formula	space group	case	theory	remark	result	measured
Co2ReGa intermetallic	Fm-3m	-	DFT-LDA	doubtful	formation energy per atom 0.1 eV/atom	-
FeCo2Pt4 intermetallic	R-3m	-	PET-OMat-S (machine-learned potential)	-	lowest Γ-point phonon frequency excluding acoustic modes (imaginary reported as negative) 38.74 cm-1	-
ZrSiO4	Imm2	-	DFT (PBEsol)	-	volume 24 Å3/atom	ZrSiO4 (I41/amd): volume 10.90 Å³/atom (diffraction)
gold indium germanide Au4InGe	P-6m2	-	PET-MAD-S 1.6 (machine-learned potential)	-	lowest Γ-point phonon frequency excluding acoustic modes (imaginary reported as negative) -38.55 cm-1	-
scandium lead tantalum oxide ScPb2TaO6	Pmm2	-	LAK	doubtful: it includes the strain energy of another functional's geometry	formation energy per atom -2.7 eV/atom	-
YFe5	P6/mmm	-	MACE-MPA-0 (machine-learned potential)	-	formation energy per atom 0.0 eV/atom	-
strontium lead zirconium oxide SrPbZr2O6	Pmm2	at the lattice parameters of CaPbZr2O6	WC	-	calculated minimum vertical band gap 3.442 eV	-
tungsten tin sulfide WSnS4	Cmmm	-	DFT (PBEsol)	-	crystal density 5.712 g/cm^3; nearest-neighbor distance averaged over all atoms 2.404 Å; length of lattice vector a 7.993 Å; unit cell dimension b 8.067 Å; unit-cell edge length c 3.885 Å; average distance from the W site to its 6 nearest neighbors 2.387 Å	-
CaCdCo2Al8 intermetallic	Cmmm	-	DFT (PBE)	-	crystal density 3.716 g/cm^3; nearest-neighbor distance averaged over all atoms 2.529 Å; length of lattice vector a 7.950 Å; unit cell dimension b 14.39 Å; unit-cell edge length c 3.799 Å; average distance from the Cd site to its 2 nearest neighbors 2.508 Å	-
ordered Sc0.5Al0.5N	I41/amd	-	DFT (PBE)	-	formation energy per atom -1.4 eV/atom	-
Ca2FeO3Cl	-	two-dimensional structure, biaxial strain ε∥ = +1%	DFT (PBE)	doubtful	elastic strain energy 1.588 meV/atom	-
ScGa3N4	Pm-3m	-	GFN1-xTB (tight binding)	-	bulk modulus K 90 GPa	-
ordered Cd0.5Hg0.5S0.5Te0.5	P2	ε_biax = +1.5% in the (100) plane	DFT (PBE)	-	me* 0.19 m0	-
titanium platinum silicide TiPtSi	F-43m	-	PET-OMat-S+D3(BJ) (machine-learned potential)	-	lowest Γ-point phonon frequency excluding acoustic modes (imaginary reported as negative) 265.8 cm-1	-
B4NAsSb2	R3m	-	DFT (r2SCAN)	-	calculated band gap Eg 0.0 eV	-
Ti4Nb3Al9 intermetallic	P4/mmm	ε_biax = -2% in the (001) plane	DFT (PBEsol)	-	length of lattice vector a 5.487 Å; unit-cell edge length c 8.284 Å; crystal density 4.748 g/cm^3; nearest-neighbor distance averaged over all atoms 2.740 Å; minimum first-shell coordination distance d_min of Ti 2.743 Å; first-shell Ti bond distance (max.) 2.840 Å	unstrained Ti4Nb3Al9 (P4/mmm): a = 5.607, c = 8.27 Å (X-ray diffraction)
ordered YSc2.5Al0.5N4	C222	-	hybrid DFT (HSE06)	-	calculated minimum vertical band gap 1.203 eV	-
K2CoNiO4	P-3m1	-	SevenNet-0 (machine-learned potential)	-	lowest Γ-point phonon frequency excluding acoustic modes (imaginary reported as negative) 51.24 cm-1	-
orthorhombic calcium manganite	-	FM	DFT (PBEsol)	doubtful: it includes the strain energy of another functional's geometry	formation energy per atom -2.3 eV/atom	CaMnO3 (Pnma): formation enthalpy -1238 kJ/mol (powder)
ordered W0.75Mo0.25S2	P-6m2	ε_biax = -0.75% in the (0001) plane	HSE06@PBE	-	calculated band gap Eg 1.3 eV	W0.75Mo0.25S2 (alloy, P63/mmc): band gap 2.27 eV (1 layer, 300 K, scanning tunnelling spectroscopy)
yttrium scandium indium nitride YSc2InN4	Pmm2	-	DFT (PBEsol)	-	formation energy per atom -1.4 eV/atom	-
B2 GaRu	-	-	DFT (PBEsol)	-	density of states within about 0.2 eV of the Fermi energy 0.879 states/eV per atom; average electron speed at the Fermi level 4.879 10⁵ m/s; Hill shear modulus 102.8 GPa; VRH-averaged elastic modulus E 268.6 GPa; C11 334.5 GPa; C12 179.2 GPa	-
molybdenum trioxide	-	two-dimensional structure, biaxial strain ε∥ = +1%	DFT (PBEsol)	-	conduction band minimum below the vacuum level 6.7 eV	-
lithium tantalum osmium oxide Li2TaOsO6	R3	ε_biax = +2.4% in the (0001) plane	DFT (PBE)	-	strain perpendicular to the (0001) plane -1.929 %	-